Crystal & Space group & System & Theory & Remark & Result & experimental value \\
\hline
KLiTa$_{2}$O$_{6}$ & R3 & (0001) plane strained biaxially by -1.2% & GGA-PBE & - & average electron effective mass 0.78 m_e & - \\
ZnLa2P2Te & P-6m2 & +1.5% biaxial strain in the (0001) plane, other dimensions held & r²SCAN+D3(BJ) & - & calculated minimum direct band gap 1.948 eV & - \\
K$_{2}$PtH$_{4}$ & I4/mmm & -2.4% [100] uniaxial strain & GGA-PBEsol & - & cell length c 7.729 Å; density ρ 3.734 g/cm³; mean nearest-neighbor separation 1.977 Å; smallest first-neighbour distance of potassium 2.791 Å; maximum first-shell bond length around potassium 2.811 Å; average transverse strain 0.664 % & - \\
HfS$_{2}$ & - & sheet & PET-MAD-S 1.6 (machine-learned potential) & without LO-TO splitting & top zone-centre optical mode 317 cm^-1 & - \\
GeSiO4 & P21/c & - & GGA-PBE & - & average electron effective mass 0.34 m_e & - \\
B$_{6}$O & R$\bar{3}$m & - & r²SCAN & - & cell length a 5.377 Å; cell length c 12.28 Å; density ρ 2.620 g/cm³; mean nearest-neighbor separation 1.577 Å & a = 5.374, c = 12.331 Å (diffraction), density = 2.64 g/cm³ (B4C type, powder) \\
TaWCo$_{6}$ & P$\bar{6}$m2 & - & MACE-MPA-0 (machine-learned potential) & - & volume 11.9 Å³ per atom & - \\
ZrNbCN & Pmm2 & - & PET-OMat-S (machine-learned potential) & - & volume 12.2 Å³ per atom & - \\
Zn3SSeTe & Cm & uniaxial strain ∥ [010]: -0.8% & Stillinger-Weber (force field) & - & volume 23.7 Å³ per atom & - \\
CaCd2P2 & P-3m1 & -2% biaxial strain in the (0001) plane & GGA-PBEsol & - & average electron effective mass 0.11 m_e & - \\
HfWO$_{5}$ & I4mm & - & HSE06@PBE & - & calculated minimum direct band gap 3.268 eV & - \\
Nb$_{6}$CoZn$_{6}$ & R$\bar{3}$m & - & GGA-PBE & - & cell length a 5.067 Å; cell length c 27.34 Å & - \\
Ti4AgCu3 & Amm2 & +1% biaxial strain in the (001) plane & EAM (force field) & doubtful: it relaxed to a cell whose proportions differ from the given one's by over 8% & strain energy 0.278 meV/atom; average in-plane stress (tensile positive) 0.306 GPa & - \\
RbLaVO4 & P4/nmm & - & r²SCAN & - & net magnetic moment μ 0.00 μ_B/atom & - \\
AlGaN$_{2}$ & R$\bar{3}$m & - & MACE-MPA-0 (machine-learned potential) & - & volume 9.1 Å³ per atom & - \\
Na$_{2}$SiO$_{3}$ & Cmc2$_{1}$ & (010) plane strained biaxially by +1% & r²SCAN+D4 & - & calculated band-gap energy 4.53 eV & - \\
Mg$_{3}$Zn$_{2}$O$_{5}$ & R$\bar{3}$m & - & SevenNet-l3i5 (machine-learned potential) & - & elastic stiffness constant C$_{44}$ 58.73 GPa & - \\
BaSrTi$_{2}$O$_{6}$ & P4/mmm & at a pressure of 1.5 GPa & PBEsol+U & - & average electron effective mass 0.61 m_e & - \\
HfZrNbN$_{3}$ & I4mm & (110) plane strained biaxially by +1% & GGA-PBEsol & - & calculated band-gap energy 0.00 eV & - \\
SnSiC$_{2}$ & P3m1 & - & r²SCAN & - & formation energy from the elements 0.94 eV/atom & - \\
InTaN$_{2}$O & C2/m & at a pressure of 6 GPa & GGA-PBEsol & - & maximum first-shell bond length around tantalum 2.077 Å; ΔV/V$_{0}$ -2.830 % & - \\
Fe$_{2}$Co$_{3}$Ni$_{3}$ & P4mm & -2.25% [110] uniaxial strain & GGA-PBEsol & - & density of states within about 0.2 eV of the Fermi energy 0.828 states/eV per atom; spin polarisation in the vicinity of the Fermi level -54.67 %; maximum spin magnetic moment on a single atom 2.648 μB; strain energy 5.320 meV/atom; uniaxial normal stress (compression negative) -6.971 GPa & - \\
Ga$_{2}$AlP$_{3}$ & P6$_{3}$mc & - & PBE+D3(BJ) & - & volume 20.3 Å³ per atom & - \\
TaVN$_{2}$ & P$\bar{6}$ & - & GGA-PBE & - & volume 10.5 Å³ per atom & - \\
CuAl$_{3}$ & R$\bar{3}$m & (11$\bar{2}$0) plane strained biaxially by +1% & GGA-PBE & - & cell length c 26.41 Å; density ρ 3.924 g/cm³; mean nearest-neighbor separation 2.663 Å; smallest first-neighbour distance of copper 2.617 Å; maximum first-shell bond length around copper 2.847 Å & - \\
Mg3ZnO4 & R-3m & -1% uniaxial strain along [11-20] & GGA-PBE & - & cell length c 29.61 Å; density ρ 4.327 g/cm³; mean nearest-neighbor separation 2.119 Å; smallest first-neighbour distance of zinc 2.151 Å; maximum first-shell bond length around zinc 2.180 Å; average transverse strain 0.228 % & - \\
WZ InP & - & +2.25% [11$\bar{2}$0]/[1$\bar{1}$00] shear strain & GGA-PBE & - & mean nearest-neighbor separation 2.572 Å; smallest first-neighbour distance of phosphorus 2.572 Å; maximum first-shell bond length around phosphorus 2.586 Å & - \\
ScAlN$_{2}$ & P3m1 & - & PBE0 & - & calculated band-gap energy 5.10 eV & - \\
BiTaC$_{2}$ & R3m & - & PBE+D3(BJ) & - & hole conductivity effective mass (directional harmonic mean) 0.684 m_e & - \\
Li8CoSe6 & P63cm & - & GGA-PBE & not the ground state; doubtful & maximum spin magnetic moment on a single atom 2.152 μB & - \\
NaSbP$_{2}$ & Fd$\bar{3}$m & - & GGA-PBE & - & density of states within about 0.2 eV of the Fermi energy 0.959 states/eV per atom & - \\
WMo$_{3}$S$_{4}$Se$_{4}$ & Pm & - & GFN1-xTB (tight binding) & doubtful: it relaxed to a cell whose proportions differ from the given one's by over 8% & volume 18.6 Å³ per atom & - \\